Calculations on Ga₆Co₅ (space group C2/m, #12) with DFT-LDA yield a DOS within ~0.4 eV of E_F of 0.539 states/eV per atom.
With rev-vdW-DF2, we obtain for Se-site As in Ag₂BaGeSe₄ (space group I222, #23) (1 in 16) (remark: doubtful: it includes the strain energy of another functional's geometry) a substitution energy E_sub of 1.21 eV.
With PET-MAD-S 1.6 (machine-learned potential), we obtain for a neutral missing Ta atom in MoTaC₂ (space group P3̄m1, #164) (36-atom cell, from the pure elements) a formation energy of 4.53 eV.
Calculations on the (110) SnNiPdZr surface (space group F4̄3m, #216) (4.5 Å film) with DFT-LDA yield a DOS within ~0.2 eV of E_F of 0.875 states/eV per atom.
Calculations on a neutral missing S atom (site 1 of 7) in ordered NbMoS₃.₅Se₀.₅ (space group Pm, #6) (24-atom cell, from the pure elements) with r2SCAN+D3(BJ) yield a formation energy of 3.26 eV.
With GGA-PBEsol, we obtain for ordered CdS₀.₂Te₀.₃Se₀.₅ (space group Pm, #6) (remark: doubtful: the gap is so narrow that the bands may be inverted) an electron effective mass m* of 0.05 m₀.
With optB86b-vdW, we obtain for Hf substituting for Ta (3-fold site) in Ba5Ta4O15 (space group P-3m1) (1 in 4) a total spin moment m_s of the cell of 1.001 Bohr magnetons and a maximum local spin moment of 0.250 Bohr magnetons.
With HSE, we obtain for the (101) Bi₃Pd₄ surface (space group I4/mmm, #139) (7.0 Å film) (remark: doubtful: it includes the strain energy of another functional's geometry) a surface energy γ of 0.78 J m-2.
Calculations on the (110) surface of PdCrO4 (space group I41md) (6.7 Å film) with r²SCAN yield an electron affinity of 6.50 eV.
With r²SCAN, we obtain for Zn₂Cr₃HfN₂ (space group Cm, #8) an atomic volume of 12.6 Å³/atom.
Calculations on the (110) surface of TaPtCuZn (space group F-43m) (8.7 Å film) with GGA-PBEsol yield a workfunction of 4.64 eV.
Calculations on Ag-site Lu in chalcopyrite silver gallium selenide (1 in 8) with DFT-LDA yield a calculated energy of the lowest unoccupied state relative to the highest occupied state of 0.000 eV.
With BEEF-vdW, we obtain for Y substituting for La in La2FeSnO6 (space group R-3) (1 in 6) (remark: not the ground state) a total spin moment m_s of the cell of 12 Bohr magnetons and a maximum local spin moment of 3.569 Bohr magnetons.
Calculations on a neutral Al-on-Ag antisite (next to 5 Ag, 5 Al and 2 Y) in Al₅Ag₇Y (space group C2, #5) (26-atom cell) with optB88-vdW yield a DOS within ~0.4 eV of E_F of 0.289 states/eV per atom.
Calculations on In₅LiLa (space group P4/mmm, #123) with GGA-PBEsol yield a calculated electronic band gap of 0.00 eV.
Calculations on Sn₃Si₄C₃ (space group Cm, #8) with DFT-LDA yield a DOS within ~0.4 eV of E_F of 0.205 states/eV per atom.
With r²SCAN, we obtain for the (100) CuPdBaSb₂ surface (space group P4/nmm, #129) (7.0 Å film) a workfunction of 3.96 eV.
Calculations on Ag-site Zn (site 3 of 4) in In₆Ag₄Au₅ (space group Cm, #8) (1 in 12) with r²SCAN yield a substitution energy E_sub of -0.49 eV.
Calculations on the (110) Zn₃YCa₂ surface (space group P4/mmm, #123) (10.1 Å film) with GGA-PBEsol yield a workfunction of 3.27 eV.
With r²SCAN, we obtain for the (101̄0) AuYbSb surface (space group P6₃mc, #186) (4.0 Å film) a workfunction of 3.90 eV.
Calculations on ZrNb2Te6 (space group C2/m) with rVV10 (remark: without LO-TO splitting) yield a maximum zone-center phonon frequency (no LO-TO splitting) of 234 cm-1.
With DFT-LDA, we obtain for K2NiF6 (space group Fm-3m) a ΔH_f of -2.55 eV atom⁻¹. Measurements on it find a formation enthalpy of -1963 kJ/mol (at 298 K, by solution calorimetry).
Calculations on the (101) surface of AcOBr (space group P4/nmm) (11.1 Å film) with HSE yield a surface energy γ of 0.76 J m-2.
With r²SCAN, we obtain for the (110) AuPdLaCa surface (space group F4̄3m, #216) (10.2 Å film) a workfunction of 2.71 eV.